Simulation summary

When tetragonal FeCs2BrF6 in I4/mmm, no. 139 (under uniaxial strain of -2.4% in the [110] direction) is calculated with r²SCAN, the average volume per atom is 19.6 Å³/atom. When orthorhombic Al2MgSe4 in Ima2, no. 46 (C2 ordered phase) is calculated with GGA-PBEsol, the hole effective mass m_h* harmonically averaged over directions is 1.074 m_0, the modulus of rigidity (Hill average) is 20.14 GPa, the polycrystalline Young's modulus (Hill) is 52.06 GPa, the maximum phonon frequency at Γ (simulation cell) is 406.6 cm^-1, the relative energy E_rel (reference: P-42m ordering) is 27.42 meV atom⁻¹ and the ν_H is 0.292. We ran r²SCAN on tetragonal Fe3CoTa4 in P4/mmm, no. 123 and found that its bulk modulus B_0 is 216 GPa. When monoclinic ordered SnSe0.25S0.75 in Pm, no. 6 is calculated with HSE06 (remark: doubtful: it includes the strain energy of another functional's geometry), the total energy minus that of the Cm configuration in which 50% of pairs are unlike is 0.087 meV atom⁻¹. We ran optB88-vdW on rhombohedral Y2S2Se in R-3m, no. 166 (in the Bi2S2Se lattice) and found that its computed E_g (direct) is 2.692 eV. We ran MACE-MPA-0 (machine-learned potential) on Sr2Ca2Sb2Te in I4/mmm and found that its C11 is 62.52 GPa, its C12 is 3.27 GPa, its C13 is 9.45 GPa, its C33 is 74.43 GPa and its C44 is -5.77 GPa. When rhombohedral AlCoSr2 in R3m, no. 160 (in the Sr2PdAl lattice) is calculated with PET-OMat-S (machine-learned potential), the bulk modulus B_0 is 7 GPa. We ran MACE-MPA-0 (machine-learned potential) on tetragonal Pt3ScGe in P4mm, no. 99 (remark: without LO-TO splitting) and found that its top zone-centre optical mode is 285 cm^-1. Measurements on C4H12I4N2 (P-1) find a = 6.515, b = 7.495, c = 8.13 Å (single crystal, 295 K, single-crystal X-ray diffraction, on the paper's own axes). When triclinic C4H12I4N2 in P-1, no. 2 (under 9 GPa) is calculated with HSE06+D3, the a-axis lattice constant is 5.886 Å, the unit cell dimension b is 6.757 Å, the lattice parameter c is 7.513 Å, the D_calc is 4.228 g/cm^3, the avg. NN distance r_NN is 1.342 Å and the distance from hydrogen to the closest atom in its first coordination shell is 1.030 Å. When monoclinic IrMg2O4 in P2/m, no. 10 is calculated with GGA-PBEsol (remark: doubtful), the modulus of rigidity (Hill average) is 69.89 GPa, the polycrystalline Young's modulus (Hill) is 179.0 GPa, the ν_H is 0.281, the aggregate compressional wave velocity V_P is 5.774 km s⁻¹, the polycrystalline transverse sound velocity is 3.188 km s⁻¹ and the Debye temperature Θ_D from the average sound velocity is 482.8 K. When hexagonal PbCuSr in P63/mmc, no. 194 is calculated with MS0 (remark: doubtful: it relaxed to a cell whose proportions differ from the given one's by over 8%), the D(E) averaged from about 0.2 eV below to about 0.2 eV above E_F is 0.879 states/eV per atom. We ran r²SCAN+rVV10 on rhombohedral PbAs2S4 in R-3m, no. 166 and found that its effective mass of electrons is 0.23 m_0. We ran HSE06 on orthorhombic PdGe2 in Cmce, no. 64 and found that its computed bandgap energy is 0.00 eV. We ran MACE-MPA-0 (machine-learned potential) on IrCo2PtAl4 in R-3m and found that its C44 is 59.17 GPa, its ν_H is 0.341, its aggregate compressional wave velocity V_P is 5.406 km s⁻¹, its polycrystalline transverse sound velocity is 2.655 km s⁻¹ and its Debye temperature Θ_D from the average sound velocity is 377.5 K. We ran LDA on trigonal Ga4Cu2AgIr in P3m1, no. 156 and found that its computed bandgap energy is 0.00 eV. When Cr3GaTiSe8 in R3m (spins parallel) is calculated with HSE06, the total magnetic moment per atom is 0.69 Bohr magnetons per atom.